PuAl2 [Fd-3m] by PBEsol (remark: not the ground state) -> a 7.721 Å, ρ 8.601 g/cm^3, average nearest-neighbor distance 2.887 Å; vs observed: a = 7.836 Å (MgCu2 type, Al-rich), density 8.06 g/cm³ (Cu2Mg type, X-ray)
orthorhombic carbon bisulfide [#62] by r²SCAN+D3(BJ) (remark: doubtful) -> a 8.402 Å
HBr phase III [Cmc21], -1.2% biaxial strain in the (001) plane by r²SCAN+D3(BJ) (remark: doubtful) -> a 6.125 Å, length of lattice vector c 5.448 Å; vs observed: HBr (Cmc21): a = 6.12, b = 5.44, c = 5.614 Å (diffraction, on the paper's own axes)
tetragonal Pb2SeS [#123] by HSE06 -> a 4.296 Å, length of lattice vector c 6.072 Å, ρ 7.786 g/cm^3, average nearest-neighbor distance 3.036 Å, minimum first-shell distance around Pb 3.036 Å, longest center-to-vertex distance in the Pb coordination polyhedron 3.038 Å
rhombohedral BiSr2I [#166] by r2SCAN -> a 4.919 Å, length of lattice vector c 23.69 Å, ρ 5.130 g/cm^3, average nearest-neighbor distance 3.385 Å
monoclinic Ag2SiS3 [#14], ε_biax = +3% in the (001) plane by r2SCAN -> a 6.829 Å, b lattice parameter 6.847 Å, length of lattice vector c 13.06 Å, ρ 4.289 g/cm^3, average nearest-neighbor distance 2.268 Å, minimum first-shell distance around S 2.096 Å; vs observed: unstrained Ag2SiS3 (monoclinic, P21/c): density 4.3988 g/cm³ (calculated from X-ray cell)
cubic Li4HF3 [#221] by HSE06 -> a 4.012 Å, ρ 2.205 g/cm^3, average nearest-neighbor distance 2.006 Å, minimum first-shell distance around Li 2.006 Å, longest center-to-vertex distance in the Li coordination polyhedron 2.006 Å
tetragonal ZnPt6Sb [#123], ε_biax = -2.4% in the (001) plane by r2SCAN -> a 3.873 Å, length of lattice vector c 8.205 Å, ρ 18.32 g/cm^3, average nearest-neighbor distance 2.738 Å, minimum first-shell distance around Zn 2.738 Å, longest center-to-vertex distance in the Zn coordination polyhedron 2.758 Å
Ca4Au3Sb [I4/mmm] by PBEsol -> a 5.166 Å, length of lattice vector c 14.34 Å, ρ 7.577 g/cm^3, average nearest-neighbor distance 3.113 Å
orthorhombic aluminium tetraoxycarbide [#36], +1% strain applied along the [100] axis by HSE06 -> a 5.791 Å, b lattice parameter 8.517 Å, length of lattice vector c 9.068 Å, ρ 2.731 g/cm^3, average nearest-neighbor distance 1.802 Å, minimum first-shell distance around C 1.904 Å; vs observed: Al4CO4 (Cmc21): a = 5.76, b = 8.537, c = 9.121 Å (diffraction, on the paper's own axes)
Ga3B2SbN3As3 [P31m], at 4.5 GPa by r2SCAN -> a 5.988 Å, length of lattice vector c 5.538 Å, ρ 5.982 g/cm^3, average nearest-neighbor distance 1.895 Å, minimum first-shell distance around N 1.515 Å, longest center-to-vertex distance in the N coordination polyhedron 2.314 Å
V5Ge3 [P63/mcm], -3% biaxial strain in the (0001) plane by r2SCAN -> a 7.045 Å, length of lattice vector c 4.994 Å, ρ 7.312 g/cm^3, average nearest-neighbor distance 2.439 Å, minimum first-shell distance around Ge 2.420 Å, longest center-to-vertex distance in the Ge coordination polyhedron 2.920 Å; vs observed: unstrained V5Ge3 (D8_8 type, P63/mcm): a = 7.273, c = 4.958 Å (hot-pressed specimen with 40 at-% Ge, X-ray diffraction)
orthorhombic NbTaSbO7F [#38] by r2SCAN -> a 3.823 Å, b lattice parameter 6.446 Å, length of lattice vector c 10.72 Å, ρ 6.619 g/cm^3, average nearest-neighbor distance 1.961 Å
monoclinic AgScCa2Te4 [#10] by r2SCAN -> a 7.521 Å, b lattice parameter 4.368 Å, length of lattice vector c 7.646 Å, ρ 5.219 g/cm^3, average nearest-neighbor distance 3.027 Å, interaxial angle β in the conventional cell 109.7 °
Cu3AsS4 [P-43m] by r2SCAN -> a 5.258 Å, ρ 4.498 g/cm^3, average nearest-neighbor distance 2.273 Å; vs observed: Cu3AsS4 (enargite, Pmn21): density 4.4 g/cm³ (mineral, specific gravity)
RuIrO4 [Pmn21], -1.2% biaxial strain in the (001) plane by r2SCAN -> a 3.109 Å, b lattice parameter 8.884 Å, length of lattice vector c 4.573 Å, ρ 9.394 g/cm^3, average nearest-neighbor distance 1.946 Å, minimum first-shell distance around O 1.923 Å
monoclinic C16H10HgN4S4 [#5] by HSE06+D3 -> a 23.21 Å, b lattice parameter 5.071 Å, length of lattice vector c 8.086 Å, ρ 2.164 g/cm^3, average nearest-neighbor distance 1.258 Å, interaxial angle β in the conventional cell 108.8 °; vs observed: a = 23.066, b = 5.003, c = 8.022 Å (single crystal, 105 K, single-crystal diffraction, on the paper's own axes)
wurtzite magnesium selenide [#186] by HSE06 -> a 4.223 Å, length of lattice vector c 6.806 Å, ρ 3.263 g/cm^3, average nearest-neighbor distance 2.573 Å, minimum first-shell distance around Se 2.573 Å, longest center-to-vertex distance in the Se coordination polyhedron 2.580 Å; vs observed: a = 4.145, c = 6.723 Å (hexagonal); MgSe (rock salt, Fm-3m): density 4.21 g/cm³
triclinic Rh2FeSe4 [#2] by PBEsol -> a 3.638 Å, b lattice parameter 6.222 Å, length of lattice vector c 6.339 Å, ρ 8.058 g/cm^3, average nearest-neighbor distance 2.428 Å
trigonal Al2Ga2NP3 [#156], -1.5% strain applied along the [0001] axis by HSE06 -> a 3.683 Å, length of lattice vector c 11.95 Å, ρ 3.552 g/cm^3, average nearest-neighbor distance 2.188 Å, minimum first-shell distance around P 2.288 Å, longest center-to-vertex distance in the P coordination polyhedron 2.349 Å
monoclinic Hf2Y4As5P [#8] by r2SCAN -> a 20.80 Å, b lattice parameter 3.974 Å, length of lattice vector c 6.884 Å, ρ 6.917 g/cm^3, average nearest-neighbor distance 2.776 Å, interaxial angle β in the conventional cell 109.3 °
tetragonal SnCu3Pt4 [#139] by r2SCAN -> a 4.030 Å, length of lattice vector c 14.20 Å, ρ 15.70 g/cm^3, average nearest-neighbor distance 2.652 Å
orthorhombic Ti2CaO4 [#63], ε_biax = +1% in the (001) plane by r2SCAN -> a 3.111 Å, b lattice parameter 9.824 Å, length of lattice vector c 9.974 Å, ρ 4.353 g/cm^3, average nearest-neighbor distance 2.049 Å, minimum first-shell distance around Ti 1.963 Å; vs observed: Ti2CaO4 (Cmcm): a = 3.136, b = 9.727, c = 9.976 Å (diffraction, on the paper's own axes)
orthorhombic PbCaBa [#62] by r2SCAN -> a 8.950 Å, b lattice parameter 5.356 Å, length of lattice vector c 9.743 Å, ρ 5.470 g/cm^3, average nearest-neighbor distance 3.393 Å, minimum first-shell distance around Ba 3.622 Å